{"formula": "In2P4SnZn", "sg": "I-42m, no. 121", "xc": "r2SCAN meta-GGA", "linear pressure coefficient of Eg [meV/GPa]": 69.9, "calculated hydrostatic deformation potential of the gap (dE_g/dlnV) [eV]": -4.94, "calculated derivative of the smallest direct gap with respect to ln V [eV]": -4.94, "modulus of hydrostatic compression [GPa]": 70.6}
{"formula": "C12H10N2NiO4", "sg": "C2/c", "xc": "r2SCAN+rVV10", "linear pressure coefficient of Eg [meV/GPa]": -173, "calculated hydrostatic deformation potential of the gap (dE_g/dlnV) [eV]": 2.10, "calculated derivative of the smallest direct gap with respect to ln V [eV]": 2.10, "logarithmic derivative of the magnetic moment with respect to volume": -0.03, "modulus of hydrostatic compression [GPa]": 12.1}
{"formula": "C11H10CdN2O5", "sg": "P-1, no. 2", "xc": "r2SCAN+rVV10", "linear pressure coefficient of Eg [meV/GPa]": -182, "calculated hydrostatic deformation potential of the gap (dE_g/dlnV) [eV]": 2.73, "calculated derivative of the smallest direct gap with respect to ln V [eV]": 2.73, "modulus of hydrostatic compression [GPa]": 15.0}
{"formula": "KHgSbS3", "sg": "C2/c", "xc": "r2SCAN+rVV10", "linear pressure coefficient of Eg [meV/GPa]": -132, "calculated hydrostatic deformation potential of the gap (dE_g/dlnV) [eV]": 2.82, "calculated derivative of the smallest direct gap with respect to ln V [eV]": 0.91, "modulus of hydrostatic compression [GPa]": 21.3}
{"formula": "P2S6Tl2", "sg": "Immm, no. 71", "xc": "r2SCAN meta-GGA", "linear pressure coefficient of Eg [meV/GPa]": -63.8, "calculated hydrostatic deformation potential of the gap (dE_g/dlnV) [eV]": 0.96, "calculated derivative of the smallest direct gap with respect to ln V [eV]": 0.92, "modulus of hydrostatic compression [GPa]": 15.1}
{"formula": "AsBa6P3", "sg": "R3, no. 146", "xc": "r2SCAN+rVV10", "linear pressure coefficient of Eg [meV/GPa]": 81.3, "calculated hydrostatic deformation potential of the gap (dE_g/dlnV) [eV]": -2.32, "calculated derivative of the smallest direct gap with respect to ln V [eV]": -2.04, "modulus of hydrostatic compression [GPa]": 28.6}
{"formula": "B2FeO4", "sg": "P-1, no. 2", "xc": "r2SCAN+U", "linear pressure coefficient of Eg [meV/GPa]": -11.4, "calculated hydrostatic deformation potential of the gap (dE_g/dlnV) [eV]": 1.91, "calculated derivative of the smallest direct gap with respect to ln V [eV]": 2.45, "logarithmic derivative of the magnetic moment with respect to volume": 0.05, "modulus of hydrostatic compression [GPa]": 167}
{"formula": "Ni2In-type BaH2", "xc": "r2SCAN meta-GGA", "linear pressure coefficient of Eg [meV/GPa]": 62.3, "calculated hydrostatic deformation potential of the gap (dE_g/dlnV) [eV]": -1.96, "calculated derivative of the smallest direct gap with respect to ln V [eV]": 0.72, "modulus of hydrostatic compression [GPa]": 31.4}
{"formula": "CoF6Hf", "sg": "R-3, no. 148", "xc": "r2SCAN+U", "linear pressure coefficient of Eg [meV/GPa]": 10.2, "calculated hydrostatic deformation potential of the gap (dE_g/dlnV) [eV]": -0.09, "calculated derivative of the smallest direct gap with respect to ln V [eV]": 0.23, "logarithmic derivative of the magnetic moment with respect to volume": 0.00, "modulus of hydrostatic compression [GPa]": 8.6}
{"formula": "K2Se3", "sg": "Cmc2_1, no. 36", "xc": "r2SCAN+rVV10", "linear pressure coefficient of Eg [meV/GPa]": 11.5, "calculated hydrostatic deformation potential of the gap (dE_g/dlnV) [eV]": -0.23, "calculated derivative of the smallest direct gap with respect to ln V [eV]": -0.36, "modulus of hydrostatic compression [GPa]": 19.8}
{"formula": "Bi3InSe6", "sg": "P2_1/m, no. 11", "xc": "r2SCAN+rVV10", "linear pressure coefficient of Eg [meV/GPa]": -86.7, "calculated hydrostatic deformation potential of the gap (dE_g/dlnV) [eV]": 2.52, "calculated derivative of the smallest direct gap with respect to ln V [eV]": 2.34, "modulus of hydrostatic compression [GPa]": 29.1}
{"formula": "GeNiO3", "sg": "R-3, no. 148", "xc": "r2SCAN+U", "linear pressure coefficient of Eg [meV/GPa]": 31.6, "calculated hydrostatic deformation potential of the gap (dE_g/dlnV) [eV]": -6.76, "calculated derivative of the smallest direct gap with respect to ln V [eV]": -6.72, "logarithmic derivative of the magnetic moment with respect to volume": 0.00, "modulus of hydrostatic compression [GPa]": 214}
{"formula": "Ge2O8Sr3Zn", "sg": "P-3m1, no. 164", "xc": "r2SCAN meta-GGA", "linear pressure coefficient of Eg [meV/GPa]": 36.1, "calculated hydrostatic deformation potential of the gap (dE_g/dlnV) [eV]": -3.71, "calculated derivative of the smallest direct gap with respect to ln V [eV]": -5.35, "modulus of hydrostatic compression [GPa]": 103}
{"formula": "low cristobalite (O2Si)", "xc": "r2SCAN meta-GGA", "linear pressure coefficient of Eg [meV/GPa]": 139, "calculated hydrostatic deformation potential of the gap (dE_g/dlnV) [eV]": -2.06, "calculated derivative of the smallest direct gap with respect to ln V [eV]": -2.06, "modulus of hydrostatic compression [GPa]": 14.8, "lab value": "bulk modulus 16.4 GPa (α-cristobalite, 298 K, adiabatic)"}
{"formula": "AgCuS3Ti", "sg": "P2_1/m, no. 11", "xc": "r2SCAN meta-GGA", "linear pressure coefficient of Eg [meV/GPa]": -50.1, "calculated hydrostatic deformation potential of the gap (dE_g/dlnV) [eV]": 2.59, "calculated derivative of the smallest direct gap with respect to ln V [eV]": 2.59, "modulus of hydrostatic compression [GPa]": 51.7}
{"formula": "C18H13Br", "sg": "P-1, no. 2", "xc": "r2SCAN+rVV10", "linear pressure coefficient of Eg [meV/GPa]": -160, "calculated hydrostatic deformation potential of the gap (dE_g/dlnV) [eV]": 1.73, "calculated derivative of the smallest direct gap with respect to ln V [eV]": 1.48, "modulus of hydrostatic compression [GPa]": 10.8}
{"formula": "YAgSeS", "sg": "Cmm2", "xc": "r2SCAN meta-GGA", "linear pressure coefficient of Eg [meV/GPa]": -9.8, "calculated hydrostatic deformation potential of the gap (dE_g/dlnV) [eV]": 0.63, "calculated derivative of the smallest direct gap with respect to ln V [eV]": 0.63, "modulus of hydrostatic compression [GPa]": 64.6}
{"formula": "rock-salt CaO", "sg": "Fm-3m", "xc": "r2SCAN meta-GGA", "linear pressure coefficient of Eg [meV/GPa]": -2.0, "calculated hydrostatic deformation potential of the gap (dE_g/dlnV) [eV]": 0.23, "calculated derivative of the smallest direct gap with respect to ln V [eV]": 0.47, "modulus of hydrostatic compression [GPa]": 117, "lab value": "bulk modulus 113 GPa"}
{"formula": "C14H12CdN8S2", "sg": "P-1, no. 2", "xc": "r2SCAN+rVV10", "linear pressure coefficient of Eg [meV/GPa]": 18.3, "calculated hydrostatic deformation potential of the gap (dE_g/dlnV) [eV]": -0.28, "calculated derivative of the smallest direct gap with respect to ln V [eV]": -0.38, "modulus of hydrostatic compression [GPa]": 15.5}
{"formula": "Ca5O6V", "sg": "C2/m, no. 12", "xc": "r2SCAN+U", "linear pressure coefficient of Eg [meV/GPa]": -23.6, "calculated hydrostatic deformation potential of the gap (dE_g/dlnV) [eV]": 2.95, "calculated derivative of the smallest direct gap with respect to ln V [eV]": 2.74, "logarithmic derivative of the magnetic moment with respect to volume": 0.11, "modulus of hydrostatic compression [GPa]": 125}
{"formula": "BiF6Rb", "sg": "R-3, no. 148", "xc": "r2SCAN meta-GGA", "linear pressure coefficient of Eg [meV/GPa]": -16.6, "calculated hydrostatic deformation potential of the gap (dE_g/dlnV) [eV]": 0.28, "calculated derivative of the smallest direct gap with respect to ln V [eV]": -0.88, "modulus of hydrostatic compression [GPa]": 17.1}
{"formula": "BaAgFeF7", "sg": "Cc", "xc": "r2SCAN+U", "linear pressure coefficient of Eg [meV/GPa]": -11.1, "calculated hydrostatic deformation potential of the gap (dE_g/dlnV) [eV]": 0.48, "calculated derivative of the smallest direct gap with respect to ln V [eV]": 0.24, "logarithmic derivative of the magnetic moment with respect to volume": -0.01, "modulus of hydrostatic compression [GPa]": 43.8}
{"formula": "γ-Ca2O4Si", "sg": "Pnma, no. 62", "xc": "r2SCAN meta-GGA", "linear pressure coefficient of Eg [meV/GPa]": 38.8, "calculated hydrostatic deformation potential of the gap (dE_g/dlnV) [eV]": -3.78, "calculated derivative of the smallest direct gap with respect to ln V [eV]": -3.87, "modulus of hydrostatic compression [GPa]": 97.5, "lab value": "Ca2O4Si (P21/c): bulk modulus 103 GPa (powder)"}
{"formula": "InMn2O6Sc", "sg": "R3, no. 146", "xc": "r2SCAN+U", "linear pressure coefficient of Eg [meV/GPa]": -19.2, "calculated hydrostatic deformation potential of the gap (dE_g/dlnV) [eV]": 3.28, "calculated derivative of the smallest direct gap with respect to ln V [eV]": 3.15, "logarithmic derivative of the magnetic moment with respect to volume": 0.19, "modulus of hydrostatic compression [GPa]": 171}
{"formula": "Co2O7V2", "sg": "P2_1/c, no. 14", "xc": "r2SCAN+U", "linear pressure coefficient of Eg [meV/GPa]": -18.1, "calculated hydrostatic deformation potential of the gap (dE_g/dlnV) [eV]": 1.95, "calculated derivative of the smallest direct gap with respect to ln V [eV]": 1.95, "logarithmic derivative of the magnetic moment with respect to volume": 0.08, "modulus of hydrostatic compression [GPa]": 108}
{"formula": "BiHf2InNi2", "sg": "I-42d, no. 122", "xc": "r2SCAN meta-GGA", "linear pressure coefficient of Eg [meV/GPa]": 4.4, "calculated hydrostatic deformation potential of the gap (dE_g/dlnV) [eV]": -0.55, "calculated derivative of the smallest direct gap with respect to ln V [eV]": -0.55, "modulus of hydrostatic compression [GPa]": 127}
{"formula": "AuP5Sr8", "sg": "I-4, no. 82", "xc": "r2SCAN+rVV10", "linear pressure coefficient of Eg [meV/GPa]": -13.1, "calculated hydrostatic deformation potential of the gap (dE_g/dlnV) [eV]": 0.55, "calculated derivative of the smallest direct gap with respect to ln V [eV]": 0.47, "modulus of hydrostatic compression [GPa]": 41.9}
{"formula": "CoO6Sr4", "sg": "R-3c, no. 167", "xc": "r2SCAN+U", "linear pressure coefficient of Eg [meV/GPa]": 10.9, "calculated hydrostatic deformation potential of the gap (dE_g/dlnV) [eV]": -1.10, "calculated derivative of the smallest direct gap with respect to ln V [eV]": -1.05, "logarithmic derivative of the magnetic moment with respect to volume": 1.56, "modulus of hydrostatic compression [GPa]": 101}
{"formula": "Br8Mg3Mn", "sg": "R-3m, no. 166", "xc": "r2SCAN+U+rVV10", "linear pressure coefficient of Eg [meV/GPa]": -78.3, "calculated hydrostatic deformation potential of the gap (dE_g/dlnV) [eV]": 1.49, "calculated derivative of the smallest direct gap with respect to ln V [eV]": 1.50, "logarithmic derivative of the magnetic moment with respect to volume": 0.01, "modulus of hydrostatic compression [GPa]": 19.0}
{"formula": "α-ZrI2", "sg": "P21/m", "xc": "r2SCAN+rVV10", "linear pressure coefficient of Eg [meV/GPa]": -38.7, "calculated hydrostatic deformation potential of the gap (dE_g/dlnV) [eV]": 0.89, "calculated derivative of the smallest direct gap with respect to ln V [eV]": 0.94, "modulus of hydrostatic compression [GPa]": 23.1}
{"formula": "MnO8Se2", "sg": "C2/m, no. 12", "xc": "r2SCAN+rVV10", "linear pressure coefficient of Eg [meV/GPa]": -13.0, "calculated hydrostatic deformation potential of the gap (dE_g/dlnV) [eV]": 0.22, "calculated derivative of the smallest direct gap with respect to ln V [eV]": 0.02, "logarithmic derivative of the magnetic moment with respect to volume": 0.05, "modulus of hydrostatic compression [GPa]": 16.8}
{"formula": "In2SnTe4", "sg": "P-42m, no. 111", "xc": "r2SCAN+rVV10", "linear pressure coefficient of Eg [meV/GPa]": -181, "calculated hydrostatic deformation potential of the gap (dE_g/dlnV) [eV]": 3.79, "calculated derivative of the smallest direct gap with respect to ln V [eV]": 2.53, "modulus of hydrostatic compression [GPa]": 20.9}